Computed values

With RPBE, we obtain for the point defect V_Cd⁰ in HCdOCl (P6_3mc, #186) (32-site supercell, all Δμ = 0 relative to the elemental phases) (remark: doubtful: it includes the strain energy of another functional's geometry) a formation enthalpy of 5.83 eV.

With SevenNet-l3i5 (machine-learned potential), we obtain for the (100) surface of AuSrSi3 (I4mm, #107) (6.7 Å thin film) a surface energy of 0.51 J m⁻².

Calculations on the (110) surface of chalcopyrite copper aluminum ditelluride (4.2 Å thin film) with PBEsol yield a mean NN distance of 2.542 Å, a slab thickness between the outermost nuclei of 3.059 Å and a shortest interatomic contact of 2.489 Å.

With r²SCAN, we obtain for Ni2PtRuZr2Si4 (C222, #21) a ΔH_f of -0.86 eV atom⁻¹.

Calculations on the (001) surface of PbI2 (P42/mnm) (11.8 Å film) with PBE yield a CBM depth below vacuum of 4.01 eV.

With PBEsol, we obtain for the point defect V_S⁰ (next to 4 Zn) in Zn2MgS3 (R3m, #160) (24-site supercell, all Δμ = 0 relative to the elemental phases) a formation enthalpy of 3.76 eV.

Calculations on rock-salt TaC (Fm-3m) with LDA (remark: doubtful) yield a DOS within ~0.4 eV of E_F of 0.305 states/eV per atom.

Calculations on the point defect V_Nb⁰ in NbTiZrN3 (Imm2, #44) (30 atoms/cell) with r²SCAN yield an average outward displacement of the defect's nearest neighbors of 0.087 Å and a greatest distance moved by any host atom of 0.159 Å.

Calculations on a sheet of MoSeTe (P63mc) (3 layers) with LDA (remark: doubtful) yield an ionization potential (IP) of 3.96 eV.

With PBEsol, we obtain for a neutral F interstitial in stishovite (SiO2) (P42/mnm) (24-atom cell) a M_tot per cell of 1 μ_B and a largest on-site spin moment of 0.485 μ_B.

Calculations on the point defect V_Zn⁰ (site 3 of 3) in Zn3MgO4 (R3m, #160) (32 atoms/cell) with optB88-vdW yield a M_tot per cell of 1.987 μ_B and a largest on-site spin moment of 0.428 μ_B.

With HSE06@PBE, we obtain for a (001) film of GeO2 (about 7 Å thick) an ionization potential (IP) of 8.49 eV.

With PBEsol, we obtain for the (11-20) surface of ZnCdSSe (P3m1, #156) (6.1 Å thin film) (remark: doubtful: it includes the strain energy of another functional's geometry) a surface energy of 0.32 J m⁻².

Measurements on undoped GeSe2 (amorphous) find an optical gap of 2.25 eV. Calculations on the point defect Sb_Ge (site 1 of 2) in germanium diselenide (GeSe2) (Fdd2, #43) (x_Sb = 8.33%) with PBE0 (remark: doubtful) yield a calculated widest gap in the density of states around E_F of 1.710 eV.

With r²SCAN, we obtain for the point defect In_Ga⁰ (site 1 of 2) in Ga2InAlS6 (R3, #146) (30-site supercell, all Δμ = 0 relative to the elemental phases) (remark: doubtful: it includes the strain energy of another functional's geometry) a formation enthalpy of 0.06 eV.

In experiments on undoped Sb2Se3 (Pnma), the band gap is 1.16 eV (indirect, optical absorption threshold). Calculations on the point defect V_Se⁰ (2-fold site) in orthorhombic antimony selenide (Pnma, #62) (40 atoms/cell) with PBE0 yield a calculated widest gap in the density of states around E_F of 1.160 eV and a calculated HOMO-LUMO gap of 1.160 eV.

With MACE-MPA-0 (machine-learned potential), we obtain for PbSiGeC (I2_12_12_1, #24) a ΔH_f of 0.46 eV atom⁻¹.

With r²SCAN, we obtain for the point defect V_Se⁰ in palladium diselenide (PdSe2) (Pbca, #61) (24 atoms/cell) a DOS within ~0.4 eV of E_F of 0.570 states/eV per atom.

With rev-vdW-DF2, we obtain for a nanosheet of thallium(I) oxide (Tl2O) (R-3m, #166) (2L) a hole effective mass m_h* harmonically averaged over directions of 0.248 m_e.

Calculations on ZnMg2Si2GeP6 (Cm, #8) with r²SCAN yield a ΔH_f of -0.26 eV atom⁻¹.

In experiments on bulk Al2O3 (R-3c), the band gap is 8.8 eV. Calculations on the (11-20) surface of alumina (Al2O3) (R-3, #148) (7.3 Å thin film) with PBE+D3(BJ) yield a calculated E_g of 3.55 eV.

Calculations on the point defect Pb_Sn in SnKO3 (P4mm, #99) (x_Pb = 25%) with PBE+D3 (remark: doubtful) yield a DOS within ~0.4 eV of E_F of 0.762 states/eV per atom.

Calculations on Ga3PAsSb (Imm2, #44) with MACE-MPA-0 (machine-learned potential) yield a ΔH_f of -0.28 eV atom⁻¹.

With r²SCAN, we obtain for the (11-20) surface of Cu3Ni (R-3m, #166) (7.4 Å thin film) a DOS within ~0.2 eV of E_F of 0.641 states/eV per atom.

Calculations on FeB-type HfSi (Pnma) with PBE yield a DOS within ~0.2 eV of E_F of 0.220 states/eV per atom.

In the lab, bulk CsI (Pm-3m) shows a band gap of 6.4 eV (host lattice of activated phosphor). Calculations on the (110) surface of CsI (Fm-3m) (16.7 Å film) with HSE06@PBE yield a calculated E_g of 4.33 eV.

Calculations on the point defect V_Ga⁰ in cubic gallium antimonide (32 atoms/cell) with HSEsol yield a M_tot per cell of 3 μ_B and a largest on-site spin moment of 0.198 μ_B.

With PBEsol, we obtain for the (111) surface of face-centered cubic ruthenium (6.5 Å thin film) a DOS within ~0.2 eV of E_F of 0.952 states/eV per atom.

Calculations on the (11-20) surface of Hf2N2S (P6_3/mmc, #194) (3.6 Å thin film) with PBE yield an ionization potential (IP) of 5.65 eV.

Calculations on CeMg2Si2-type Pd2BaAs2 with LAK yield a DOS within ~0.4 eV of E_F of 0.434 states/eV per atom.

Calculations on the point defect Bi_Se in beta-gallium selenide (6.25% Bi-doped, under -0.8% (0001) epitaxial strain) with PBE+D3(BJ) (remark: doubtful: the moment doesn't fit the electron count, so bands are partly filled on this k-mesh) yield a M_tot per cell of 0.556 μ_B and a largest on-site spin moment of 0.118 μ_B.

Calculations on the (110) surface of Pb5SSe4 (I4/mmm, #139) (12.1 Å thin film) with PW91 yield an ionization potential (IP) of 4.39 eV.